First-principles data

| Formula | Symmetry | System | Functional | Remark | Result | experiment |
|---|---|---|---|---|---|---|
| C4Ge4Si7Sn | P3m1 | under 5 GPa pressure | GGA-PBEsol | doubtful: the cells may differ in a second way, such as a distortion that only some of them made, so their differences needn't come from the stated change | a-axis lattice constant 2.993 angstrom; c 29.71 angstrom; theoretical density 4.711 g/cc; mean NN distance 2.087 angstrom; minimum first-shell coordination distance d_min of Ge 2.461 angstrom; maximum first-shell bond length around germanium 2.993 angstrom | - |
| Pd2Ni2SiGe3 | Pm | - | GGA-PBE | - | DOS near E_F (about ±0.2 eV) 0.324 states/eV per atom | - |
| CPbSnTi | Pmm2 | under 2 GPa pressure | r²SCAN | doubtful | average Fermi velocity 4.424 10⁵ m/s | - |
| chalcopyrite ZnSnAs2 | I-42d | - | GGA-PBEsol | - | V/N 25.1 Å^3/atom | volume 25.04 Å³/atom (diffraction) |
| ZnSnS2 | Pmm2 | - | GGA-PBEsol | - | DOS near E_F (about ±0.2 eV) 0.211 states/eV per atom; average Fermi velocity 6.888 10⁵ m/s | - |
| Ti5C2N3 | R-3m | - | MACE-MPA-0 (machine-learned potential) | - | V/N 9.8 Å^3/atom | - |
| P6PbSn2Zn3 | P-4m2 | -3.6% biaxial strain in (100), no Poisson relaxation | GGA-PBE | - | mean NN distance 2.380 angstrom; minimum first-shell coordination distance d_min of Pb 2.563 angstrom; maximum first-shell bond length around lead 2.575 angstrom | - |
| 2H-CuInO2 | P63/mmc | - | GGA-PBEsol | - | V/N 13.6 Å^3/atom | CuInO2 (R-3m): volume 13.60 Å³/atom (diffraction) |
| Ca2O6SnTi | Pmm2 | - | GGA-PBEsol | - | a-axis lattice constant 3.919 angstrom; length of lattice vector b 7.800 angstrom; c 4.102 angstrom; theoretical density 4.538 g/cc; mean NN distance 2.012 angstrom; minimum first-shell coordination distance d_min of O 1.790 angstrom | - |
| K2NiF4-type O4RuSr2 | - | - | GGA-PBE | - | a-axis lattice constant 3.881 angstrom; c 12.89 angstrom; theoretical density 5.821 g/cc; mean NN distance 2.129 angstrom; minimum first-shell coordination distance d_min of Sr 2.445 angstrom; maximum first-shell bond length around strontium 2.751 angstrom | a = 3.872, c = 12.746 Å (295 K, synchrotron powder XRD), density 5.911 g/cm³ (K2NiF4 type) |
| CoSi | P63/mmc | - | DFT-LDA | doubtful: it includes the strain energy of another functional's geometry | relative total energy (P213 phase taken as zero) 804.1 meV/atom | - |
| defect chalcopyrite CdGa2S4 | - | [100] axis strained uniaxially by -1.5% | GGA-PBE | - | computed E_gap 2.35 eV | unstrained CdGa2S4 (I-4): band gap 3.44 eV (298 K, direct; nature of gap disputed, absorption) |